{"formula": "orthorhombic Ga3PAsBi", "sg": "Imm2", "xc": "PBEsol", "computed band-gap energy [eV]": 0.00}
{"formula": "tetragonal Zn3CoN", "sg": "P4/mmm", "case": "+1% axial strain in the [001] direction", "xc": "LDA", "computed band-gap energy [eV]": 0.00}
{"formula": "trigonal NaLuTe2", "sg": "P-3m1", "xc": "PBE0", "computed band-gap energy [eV]": 2.63}
{"formula": "Fe2Pd4CuPt", "sg": "Cmmm", "case": "at 4 GPa", "xc": "PBEsol", "computed band-gap energy [eV]": 0.00}
{"formula": "trigonal RbSnInCl6", "sg": "P312", "xc": "GW (G₀W₀@r2SCAN)", "computed band-gap energy [eV]": 4.97}
{"formula": "tetragonal Zr2ZnIn", "sg": "P4/mmm", "xc": "rev-vdW-DF2", "computed band-gap energy [eV]": 0.00}
{"formula": "orthorhombic SrCaNi2Ag2Si4", "sg": "C222", "xc": "HSE06", "computed band-gap energy [eV]": 0.00}
{"formula": "hexagonal Rb3AgTe", "sg": "P6_3/m", "case": "at the lattice parameters of Cs3AgTe", "xc": "r2SCAN", "computed band-gap energy [eV]": 0.00}
{"formula": "HfSeTe", "sg": "P3m1", "xc": "HSE06+D3(BJ)", "computed band-gap energy [eV]": 0.30}
{"formula": "cubic CdGa2O4", "sg": "Fd-3m", "case": "at the lattice parameters of CdIn2O4", "xc": "rev-vdW-DF2", "computed band-gap energy [eV]": 0.47}
{"formula": "FeRu3", "sg": "C2/m", "xc": "PBEsol", "remark": "not the ground state", "computed band-gap energy [eV]": 0.00}
{"formula": "monoclinic Ba2PbGe", "sg": "C2", "xc": "HSE06", "computed band-gap energy [eV]": 0.00}
{"formula": "hexagonal AlGa", "sg": "P-6m2", "case": "at the lattice parameters of MgGa", "xc": "r2SCAN+SOC", "computed band-gap energy [eV]": 0.00}
{"formula": "HgZn4Se4Te", "sg": "Imm2", "xc": "HSE06", "computed band-gap energy [eV]": 1.11}
{"formula": "Sn5C3", "sg": "I-42m", "xc": "PBE0", "computed band-gap energy [eV]": 0.40}
{"formula": "rhombohedral Ba2NF", "sg": "R-3m", "case": "(0001) biaxial strain, ε_∥ = +2.4%, ε_⊥ = 0", "xc": "vdW-DF2", "computed band-gap energy [eV]": 1.05}
{"formula": "alpha-Sn", "sg": "Fd-3m", "case": "(110) biaxial strain, ε = -0.5%", "xc": "HSE06", "computed band-gap energy [eV]": 0.00, "lab value": "unstrained Sn (α, Fd-3m): band gap 0.0 eV (0 K)"}
{"formula": "monoclinic Rh3Cu6InSn2", "sg": "C2/m", "case": "under +4.5% shear between [010] and [100]", "xc": "GAM", "computed band-gap energy [eV]": 0.00}
{"formula": "HfO2", "sg": "P42/nmc", "case": "at 7.5 GPa", "xc": "LDA", "computed band-gap energy [eV]": 4.47, "lab value": "HfO2 (amorphous) at ambient pressure: band gap 5.7 eV (electron energy loss spectroscopy)"}
{"formula": "monoclinic MoRu2", "sg": "C2/c", "case": "at the lattice parameters of MoNi2", "xc": "HSE06", "computed band-gap energy [eV]": 0.00}
{"formula": "tetragonal BaCaW2O8", "sg": "I-4", "xc": "HSE06", "computed band-gap energy [eV]": 5.38}
{"formula": "InAlPSb", "sg": "Cm", "xc": "PBEsol", "computed band-gap energy [eV]": 0.56}
{"formula": "In2BP3", "sg": "I-4m2", "case": "-1% biaxial strain in the (001) plane", "xc": "M11", "computed band-gap energy [eV]": 5.40}
{"formula": "t-LaVO4", "xc": "LDA", "computed band-gap energy [eV]": 3.05, "lab value": "LaVO4 (monoclinic monazite, P21/c): band gap 3.5 eV (powder)"}